First-principles data

PET-MAD-S 1.6 (machine-learned potential) run on HfSi [Cmcm] (remark: doubtful: it relaxed to a cell whose proportions differ from the given one's by over 8%) finished: volume = 19.4 Å^3/atom; vs experiment: HfSi (Pnma): volume = 16.97 Å³/atom (diffraction)
BLYP run on tetragonal ordered PbS0.5Se0.5 [P4/mmm, #123] finished: theoretical bandgap = 0.75 eV; vs experiment: PbS0.5Se0.5 (alloy, Fm-3m): band gap = 0.33 eV (300 K)
GGA-PBEsol run on LiHgC12 [P6/mmm] finished: formation enthalpy = -0.01 eV/atom
GGA-PBE run on Hf3WGe3Si5 [P2] finished: near-Fermi-level density of states (DOS, window half-width ≈ 0.4 eV) = 0.292 states/eV per atom
vdW-DF-C09 run on orthorhombic Ag4CuPdIn2 [Pmm2, #25] finished: theoretical bandgap = 0.00 eV
SevenNet-l3i5 (machine-learned potential) run on hexagonal Y2ScAlO6 [P-6m2, #187] finished: bulk modulus = 161 GPa
TPSS run on Zr2SiGe [Pmmm] finished: near-Fermi-level density of states (DOS, window half-width ≈ 0.2 eV) = 0.412 states/eV per atom, Fermi velocity averaged over the Fermi surface = 4.219 10⁵ m/s
PBE+D3(BJ) run on rhombohedral In4B3P7 [R3m, #160] (remark: doubtful: it includes the strain energy of another functional's geometry) finished: formation enthalpy = 0.12 eV/atom
GGA-PBEsol run on HfO2 [Pca21], +2.4% biaxial strain in the (001) plane finished: volume = 11.3 Å^3/atom; vs experiment: unstrained HfO2 (P21/c): volume = 11.53 Å³/atom (diffraction)
SevenNet-l3i5 (machine-learned potential) run on tetragonal ordered Sn0.125Ge0.125Si0.75 [P-42m, #111] finished: volume = 22.5 Å^3/atom
GFN1-xTB (tight binding) run on WMo3S8 [Imm2], +1.5% biaxial strain in the (010) plane finished: direction-averaged hole mass m_h (harmonic mean) = 1.188 mₑ
rev-vdW-DF2 run on monoclinic Mg3GeO4 [Cm, #8], +1.5% biaxial strain in the (010) plane finished: strain-induced change in total energy = 2.165 meV/atom, average of the two in-plane principal stresses (tension taken as positive) = 2.294 GPa
GGA-PBEsol run on tetragonal MgC2 [I4/mmm, #139] finished: volume = 12.0 Å^3/atom
BLYP run on Fe4STe3 [Pmm2], +2% biaxial strain in the (100) plane, other dimensions held (remark: doubtful: it relaxed to a cell whose proportions differ from the given one's by over 8%) finished: near-Fermi-level density of states (DOS, window half-width ≈ 0.2 eV) = 0.882 states/eV per atom, spin polarization near E_F = -9.68 %, largest atomic spin magnetic moment = 2.817 μB, strain-induced change in total energy = 18.19 meV/atom, average of the two in-plane principal stresses (tension taken as positive) = 1.579 GPa
GFN1-xTB (tight binding) run on fcc Ti finished: bulk modulus = 155 GPa; vs experiment: Ti (P63/mmc): bulk modulus = 105.1 GPa (isothermal)
DFT-LDA run on Zn3CTe [Pmmm] finished: near-Fermi-level density of states (DOS, window half-width ≈ 0.2 eV) = 0.211 states/eV per atom